Calculated properties

C18H10Cl2 (space group P-1, No. 2), at 6 GPa
functional: r2SCAN+D3(BJ)
lattice parameter a: 3.369 Å
b lattice parameter: 8.090 Å
lattice constant c: 18.61 Å
density: 1.967 g/cm^3
nearest-neighbor distance averaged over all atoms: 1.203 Å
minimum first-shell distance around H: 1.077 Å
experimental value: C18H10Cl2 (P-1): a = 3.861, b = 8.664, c = 19.686 Å (single crystal, 293 K, single-crystal X-ray diffraction, on the paper's own axes)

CrMnPt6 (space group P4/mmm, No. 123), -2% biaxial strain in the (110) plane
functional: SevenNet-0 (machine-learned potential)
V/N: 15.1 Å3/atom

Cs2PdTe2 (space group Immm, No. 71)
functional: HSE06
theoretical VBM–CBM gap: 1.23 eV

Fe5B2 (space group Cmmm, No. 65)
functional: r2SCAN
heat of formation: -0.19 eV per atom

CaSnS2 (space group P4/nmm, No. 129), started as P21/m
functional: PBEsol
heat of formation: -1.31 eV per atom

CaAl2Te4 (space group P-42m, No. 111)
functional: PBEsol
remark: doubtful
hole eff. mass (directional harmonic avg.): 0.826 m₀

ZrMn6GaPb5 (space group P-6m2, No. 187), on the lattice of ZrMn6GaGe5
functional: HISS
magnetization M: 1.33 μ_B/atom

MgMoN2 (space group P63/mmc, No. 194), +0.5% uniaxial strain along [11-20]
functional: HSE06
theoretical VBM–CBM gap: 1.20 eV

LaMnOTe2 (space group C2/m, No. 12)
functional: PBEsol+DMFT
largest persistent d-electron local moment in the paramagnet: 4.350 μB
maximum instantaneous local moment of a d shell: 4.410 μB

Sc2IrNi2Pt (space group P-1)
functional: r2SCAN
density: 10.89 g/cm^3
nearest-neighbor distance averaged over all atoms: 2.601 Å

Zr4MoCN4 (space group Imm2, No. 44)
functional: MACE-MPA-0 (machine-learned potential)
heat of formation: -1.37 eV per atom

MgSn3N4 (space group Pm-3m, No. 221)
functional: vdW-DF-cx
bulk modulus K: 150 GPa